First-principles data

Ce3Ga3Ge2O10S3 (P-62c) was studied in optB88-vdW, where its magnetic moment equals 0.14 Bohr magnetons per atom. SbSBr (Pnma) (lattice parameters and atomic positions from r2SCAN+rVV10) was studied in G0W0@r2SCAN, where its calculated min. direct gap equals 2.82 eV. Experiment gives it an optical gap of 2.2 eV (approximate, light absorption). Within HSE06+D3, magnetite (Fe3O4) (Fd-3m) (remark: D3 may have made this false) is found to have a calculated min. direct gap of 0.94 eV. Hg3AsS4Br (P63mc) was studied in r2SCAN0, where its calculated min. direct gap equals 3.53 eV. RbInS2 (C2/c) was studied in revPBE, where its calculated min. direct gap equals 2.10 eV. C40 VSi2 (P6422) was studied in DFT (PBEsol), where its longitudinal sound speed cl equals 9.11 km s⁻¹, its shear wave velocity equals 5.72 km s⁻¹ and its Debye temp. equals 809 K. In the lab, it shows a longitudinal speed of sound of 8.757 km/s (ultrasonic), a transverse speed of sound of 5.535 km/s (ultrasonic) and a Debye temperature of 660 K (calorimetric, low-temperature specific heat). SrIn2As2 (P63/mmc) was studied in AM05, where its bulk modulus B0 equals 46 GPa. YCrO4 (I41/amd) was studied in MS2, where its E_form equals -2.69 eV/atom.